Simulation summary

compound & symmetry & expt. & theory & mean atomic volume [Å3/atom] \\
\hline
Mn$_{2}$Co$_{4}$SnSb & P4/mmm, no. 123 & - & DFT-PBE & 13.5 \\
TlMnCrSe3 & Cmcm & - & DFT (r2SCAN) & 23.5 \\
Na$_{2}$AgSb & F$\bar{4}$3m, no. 216 & Na2AgSb (Cmcm): volume 26.50 Å³/atom (diffraction) & DFT (r2SCAN) & 22.1 \\
Mn$_{2}$GeO$_{5}$ & C2/c, no. 15 & - & DFT (r2SCAN) & 11.9 \\
Sc2MnCo3 & R-3m & - & DFT-PBE & 13.8 \\
Re3S2I3Br2 & P-1 & - & DFT-PBE & 37.4 \\
Zn2Ru5Se10S2 & Pmn21 & - & DFT (r2SCAN) & 18.6 \\
HfFe$_{6}$Ga$_{6}$ & Immm, no. 71 & - & DFT (r2SCAN) & 13.8 \\